* Mg2CdZnO4 [P3m1]: MACE-MPA-0 (machine-learned potential) volume 13.3 Å³ per atom
* ThCd2 [P6/mmm]: LDA volume 23.6 Å³ per atom
* ZnO [F-43m]: rigid-ion Morse (force field) volume 11.7 Å³ per atom [measured: ZnO (P63mc): volume 11.80 Å³/atom (diffraction)]
* AgNi2Al [P3m1], (10-10)-plane biaxial strain: -1.2%: MACE-MPA-0 (machine-learned potential) volume 13.5 Å³ per atom
* vacancy-ordered double perovskite Rb2WCl6 [Fm-3m], (111)-plane biaxial strain: -2%: SevenNet-l3i5 (machine-learned potential) volume 29.5 Å³ per atom [measured: unstrained Rb2WCl6 (Fm-3m): volume 27.42 Å³/atom (293 K, diffraction)]
* Ca2CdZnO4 [P4/mmm]: SevenNet-l3i5 (machine-learned potential) volume 13.1 Å³ per atom
* Ba2BiSbO6 [R-3], (10-10)-plane biaxial strain: -0.8%: GGA-PBEsol volume 15.4 Å³ per atom [measured: unstrained Ba2BiSbO6 (R-3): volume 15.66 Å³/atom (diffraction)]
* Al3PAs2 [Cc]: GGA-PBE volume 22.6 Å³ per atom
* BaCaAl7Ga [P2], (010)-plane biaxial strain: -1%: GGA-PBE volume 22.3 Å³ per atom
* Pt6TiSi2 [P-6], (0001)-plane biaxial strain: -3%: rSCAN volume 14.8 Å³ per atom
* GeFe2O4 [I-42m]: AM05 (remark: not the ground state; doubtful: it relaxed to a cell whose proportions differ from the given one's by over 8%) volume 12.5 Å³ per atom [measured: GeFe2O4 (Fd-3m): volume 10.63 Å³/atom (diffraction)]
* ErSi2 [P6/mmm], -3% biaxial strain in the (0001) plane: CHGNet 0.3.0 (machine-learned potential) volume 18.4 Å³ per atom
* BaCaTi2O6 [P4/mmm], (110)-plane biaxial strain: +3%: MACE-MPA-0 (machine-learned potential) volume 12.9 Å³ per atom
* Hf3TiB4 [Cmmm]: SevenNet-l3i5 (machine-learned potential) volume 13.5 Å³ per atom
* HfTiN2 [P-6m2]: GGA-PBEsol volume 10.4 Å³ per atom
* Li6CS [P-6m2]: GGA-PBE volume 12.3 Å³ per atom